{"compound": "SiGe", "space_group": "P-3m1", "system": "+1.6% biaxial strain in the (11-20) plane", "method": "PBE", "lattice parameter along the a axis [Å]": 3.993, "cell length c [Å]": 6.632, "ρ [g/cm³]": 3.695, "average nearest-neighbor distance [Å]": 2.438, "shortest Si–X distance (X in the first shell) [Å]": 2.413, "maximum distance from Si to its first-shell neighbors [Å]": 2.473}
{"compound": "CdZnS2", "space_group": "P-4m2", "system": "+1% biaxial strain in the (110) plane", "method": "PBE", "lattice parameter along the a axis [Å]": 3.994, "cell length c [Å]": 5.803, "ρ [g/cm³]": 4.341, "average nearest-neighbor distance [Å]": 2.428, "shortest Zn–X distance (X in the first shell) [Å]": 2.385, "maximum distance from Zn to its first-shell neighbors [Å]": 2.385}
{"compound": "monoclinic CdCu2O4Sn", "space_group": "C2/m", "method": "PBEsol", "lattice parameter along the a axis [Å]": 11.76, "unit-cell edge length b [Å]": 3.258, "cell length c [Å]": 5.912, "ρ [g/cm³]": 6.293, "average nearest-neighbor distance [Å]": 1.912, "lattice angle β of the conventional cell [degrees]": 100.5}
{"compound": "triclinic O10PdPtSe4", "space_group": "P-1", "method": "rVV10", "lattice parameter along the a axis [Å]": 5.762, "unit-cell edge length b [Å]": 6.721, "cell length c [Å]": 7.074, "ρ [g/cm³]": 5.436, "average nearest-neighbor distance [Å]": 1.788, "shortest Pd–X distance (X in the first shell) [Å]": 2.062}
{"compound": "trigonal AlAsB3N3", "space_group": "P3m1", "system": "at 4 GPa", "method": "r²SCAN+D3(BJ)", "lattice parameter along the a axis [Å]": 2.648, "cell length c [Å]": 13.58, "ρ [g/cm³]": 3.550, "average nearest-neighbor distance [Å]": 1.747, "shortest As–X distance (X in the first shell) [Å]": 2.165, "maximum distance from As to its first-shell neighbors [Å]": 2.165}
{"compound": "In3GaP4", "space_group": "P-43m", "system": "-2% uniaxial strain along [111]", "method": "PBEsol", "lattice parameter along the a axis [Å]": 5.747, "ρ [g/cm³]": 4.710, "average nearest-neighbor distance [Å]": 2.428, "shortest Ga–X distance (X in the first shell) [Å]": 2.362, "maximum distance from Ga to its first-shell neighbors [Å]": 2.383, "⟨ε_⊥⟩ [%]": 0.469}
{"compound": "monoclinic N6Ti5Zr", "space_group": "C2/m", "system": "-1% biaxial strain in the (001) plane", "method": "PBE", "lattice parameter along the a axis [Å]": 15.68, "unit-cell edge length b [Å]": 3.021, "cell length c [Å]": 5.311, "ρ [g/cm³]": 5.802, "average nearest-neighbor distance [Å]": 2.115, "shortest N–X distance (X in the first shell) [Å]": 2.094}
{"compound": "cubic CoLaO3", "space_group": "Pm-3m", "system": "at 7.5 GPa", "method": "r2SCAN", "lattice parameter along the a axis [Å]": 3.769, "ρ [g/cm³]": 7.622, "average nearest-neighbor distance [Å]": 2.041, "shortest Co–X distance (X in the first shell) [Å]": 1.885, "maximum distance from Co to its first-shell neighbors [Å]": 1.885, "volume change [%]": -3.371, "measured": "CoLaO3 (Pm-3m) at ambient pressure: a = 3.82 Å (diffraction); CoLaO3 (R-3c) at ambient pressure: density = 7280 kg/m³ (298 K, from lattice constants)"}
{"compound": "rhombohedral Ba2LaRuSe6", "space_group": "R-3", "system": "at 1.5 GPa", "method": "PBE", "lattice parameter along the a axis [Å]": 7.692, "cell length c [Å]": 16.88, "ρ [g/cm³]": 5.694, "average nearest-neighbor distance [Å]": 2.693, "mean first-shell distance at the Se site [Å]": 2.501}
{"compound": "tetragonal Ni3Pd", "space_group": "P4/mmm", "system": "-3.6% uniaxial strain along [110]", "method": "PBE", "lattice parameter along the a axis [Å]": 2.585, "cell length c [Å]": 14.41, "ρ [g/cm³]": 9.755, "average nearest-neighbor distance [Å]": 2.497, "shortest Ni–X distance (X in the first shell) [Å]": 2.442, "maximum distance from Ni to its first-shell neighbors [Å]": 2.688}
{"compound": "cubic LaO6RbSrTe", "space_group": "F-43m", "system": "at 6 GPa", "method": "PBE", "lattice parameter along the a axis [Å]": 8.488, "ρ [g/cm³]": 5.817, "average nearest-neighbor distance [Å]": 2.187, "shortest Sr–X distance (X in the first shell) [Å]": 3.007, "maximum distance from Sr to its first-shell neighbors [Å]": 3.007, "volume change [%]": -4.604}
{"compound": "cubic BaFeO3", "space_group": "Pm-3m", "system": "spins ferromagnetic", "method": "PBE", "lattice parameter along the a axis [Å]": 3.967, "ρ [g/cm³]": 6.416, "average nearest-neighbor distance [Å]": 2.148, "measured": "BaFeO3 (cubic perovskite, Pm-3m): a = 3.97 Å (powder); BaFeO3 (perovskite type): density = 6.303 g/cm³ (X-ray cell volume)"}
{"compound": "CuAgGa2Se4", "space_group": "I-4", "method": "r2SCAN", "lattice parameter along the a axis [Å]": 5.785, "cell length c [Å]": 11.15, "ρ [g/cm³]": 5.578, "average nearest-neighbor distance [Å]": 2.451}
{"compound": "Mg3CdO4", "space_group": "Pm-3m", "system": "-1.5% biaxial strain in the (111) plane", "method": "PBE", "lattice parameter along the a axis [Å]": 4.405, "ρ [g/cm³]": 4.846, "average nearest-neighbor distance [Å]": 2.202, "shortest Cd–X distance (X in the first shell) [Å]": 2.202, "maximum distance from Cd to its first-shell neighbors [Å]": 2.202, "ε_zz (z normal to the (111) plane) [%]": 0.859}
{"compound": "hexagonal Ba2CuSe3", "space_group": "P-6", "method": "r2SCAN", "lattice parameter along the a axis [Å]": 7.510, "cell length c [Å]": 4.845, "ρ [g/cm³]": 4.036, "average nearest-neighbor distance [Å]": 2.606, "shortest Ba–X distance (X in the first shell) [Å]": 3.103, "maximum distance from Ba to its first-shell neighbors [Å]": 3.283}
{"compound": "GaTe", "system": "ultrathin sheet", "method": "PBE", "lattice parameter along the a axis [Å]": 4.127, "average nearest-neighbor distance [Å]": 2.589, "distance between the outermost atomic planes [Å]": 5.026}
{"compound": "monoclinic MnO5PbSn", "space_group": "C2/m", "method": "PBE+U", "lattice parameter along the a axis [Å]": 13.65, "unit-cell edge length b [Å]": 6.895, "cell length c [Å]": 5.404, "lattice angle β of the conventional cell [degrees]": 102.0}
{"compound": "Pd2Ni6Ge7Si", "space_group": "Pm", "method": "r2SCAN", "lattice parameter along the a axis [Å]": 5.438, "unit-cell edge length b [Å]": 3.449, "cell length c [Å]": 11.80, "ρ [g/cm³]": 8.263, "average nearest-neighbor distance [Å]": 2.351, "lattice angle β of the conventional cell [degrees]": 90.27}
{"compound": "rhombohedral Ca3O6W", "space_group": "R-3", "system": "at 8 GPa", "method": "PBEsol", "lattice parameter along the a axis [Å]": 9.173, "cell length c [Å]": 10.68, "ρ [g/cm³]": 5.122, "average nearest-neighbor distance [Å]": 2.012, "shortest O–X distance (X in the first shell) [Å]": 1.916, "maximum distance from O to its first-shell neighbors [Å]": 1.924}
{"compound": "HfTiN2", "space_group": "C2", "method": "PBEsol", "lattice parameter along the a axis [Å]": 5.356, "unit-cell edge length b [Å]": 9.278, "cell length c [Å]": 5.351, "ρ [g/cm³]": 10.11, "average nearest-neighbor distance [Å]": 2.150, "lattice angle β of the conventional cell [degrees]": 109.4}
{"compound": "tetragonal Co4Fe5Pd", "space_group": "P4/mmm", "method": "PBEsol", "lattice parameter along the a axis [Å]": 2.753, "cell length c [Å]": 15.08, "ρ [g/cm³]": 9.030, "average nearest-neighbor distance [Å]": 2.439, "shortest Pd–X distance (X in the first shell) [Å]": 2.646, "maximum distance from Pd to its first-shell neighbors [Å]": 2.753}
{"compound": "cubic Cu", "space_group": "Fm-3m", "method": "PBEsol", "lattice parameter along the a axis [Å]": 3.577, "ρ [g/cm³]": 9.219, "average nearest-neighbor distance [Å]": 2.530, "measured": "a = 3.615 Å (polycrystal, electropolished, commercial-purity copper M1, X-ray diffraction), density = 8.93 g/cm³ (cubic, 298 K)"}
{"compound": "orthorhombic As2LaLiV", "space_group": "Pmmm", "system": "+3.6% biaxial strain in the (100) plane", "method": "PBEsol", "lattice parameter along the a axis [Å]": 3.953, "unit-cell edge length b [Å]": 4.274, "cell length c [Å]": 5.937, "ρ [g/cm³]": 5.738, "average nearest-neighbor distance [Å]": 2.691, "shortest As–X distance (X in the first shell) [Å]": 2.525}
{"compound": "monoclinic PtSe4V", "space_group": "P2/m", "system": "at 6 GPa", "method": "PBEsol", "lattice parameter along the a axis [Å]": 5.124, "unit-cell edge length b [Å]": 3.493, "cell length c [Å]": 6.173, "ρ [g/cm³]": 8.446, "average nearest-neighbor distance [Å]": 2.465, "⟨d_NN⟩ (Se site, 3-fold coordination) [Å]": 2.480}